Calculated properties

HSE06 predicts that SnGeClF3 [Aem2] has a calculated band gap of 4.57 eV.

HSE06 predicts that Na4TeO5 [P-1, triclinic] has a calculated band gap of 4.09 eV.

HSE06 predicts that GdHf6NbO16 [P1, triclinic] has a calculated band gap of 4.74 eV.

r2SCAN predicts that CoNiB [P4/mbm, tetragonal] has a calculated band gap of 0.00 eV.

HSE06 predicts that LaAlTeO6 [P-31c, trigonal] has a calculated band gap of 5.67 eV.

HSE06 predicts that wurtzite-derived Mg2SbN3 has a calculated band gap of 2.70 eV.

r2SCAN+rVV10 predicts that Ba2Ga [Pnma, orthorhombic] has a calculated band gap of 0.00 eV.

DD-r2SCANH with spin-orbit coupling predicts that PbTi3O7 [P21/m, monoclinic] has a calculated band gap of 3.66 eV.

HSE06 predicts that LiHg2InTe4 [I-42m, tetragonal] has a calculated band gap of 1.20 eV.

r2SCAN predicts that Sc7Hg4B12 [R-3m, rhombohedral] has a calculated band gap of 0.00 eV.

r2SCAN predicts that CaNiSi [Pnma, orthorhombic] has a calculated band gap of 0.00 eV.

r2SCAN predicts that La4Ni3Ir [Imm2] has a calculated band gap of 0.00 eV.

HSE06 predicts that Mg9Ni4Cu5Sb9 [I-4m2, tetragonal] has a calculated band gap of 0.00 eV.

r2SCAN gives Co12Zn3InN3 [R3m, rhombohedral] a calculated band gap of 0.00 eV.

DD-RSH-CAM with spin-orbit coupling gives Li4Sr4Ga3AlN8 [P-1, triclinic] a calculated band gap of 3.59 eV.

r2SCAN gives ZnSnSiO5 [Pnnm, orthorhombic] a calculated band gap of 2.00 eV.

DD-r2SCANH with spin-orbit coupling gives Cu4ScIn3Si4S16 [P-4, tetragonal] a calculated band gap of 3.09 eV.

HSE06 with spin-orbit coupling predicts that Be4TeSe3 [P3m1, trigonal] has a calculated band gap of 2.24 eV.

HSE06 predicts that delafossite CuTaN2 [R-3m] has a calculated band gap of 1.53 eV. In experiments on it, the band gap is 1.5 eV (delafossite, powder, diffuse reflectance).

HSE06 predicts that V2Mo3Te10 [C2/m, monoclinic] has a calculated band gap of 0.00 eV.

HSE06 gives Li2GaRhTi2O8 [P212121, orthorhombic] a calculated band gap of 3.79 eV.

r2SCAN+U gives Ce3(PO4)4 [P-1, triclinic] a calculated band gap of 1.35 eV.

HSEsol gives Mg13AlTe7Se7 [R3] a calculated band gap of 1.16 eV.

HSE06 predicts that Rb2PdSi5S12 [P4/n] has a calculated band gap of 2.70 eV.

HSE06 predicts that Mg2WMoN4 [P-6m2, hexagonal] has a calculated band gap of 1.04 eV.

HSE06 gives GdBeBO4 [P1, triclinic] a calculated band gap of 6.96 eV.

DD-RSH-CAM with r2SCAN's spin-orbit coupling predicts that KAc3GeTe3 [I4132, cubic] has a calculated band gap of 0.76 eV.

HSE06 predicts that Li3La4ZnSbO4Te3 [Cm] has a calculated band gap of 2.19 eV.

DD-RSH-CAM with spin-orbit coupling predicts that ZnBe3Te4 [P3m1] has a calculated band gap of 2.56 eV.

HSE06 predicts that Ca3SnTe4 [Cmmm, orthorhombic] has a calculated band gap of 2.33 eV.

evGW0 gives NaLi5O3 [P4/nmm, tetragonal] a calculated band gap of 7.96 eV.

HSE06 predicts that Cs2AgNbS4 [Fddd, orthorhombic] has a calculated band gap of 3.18 eV.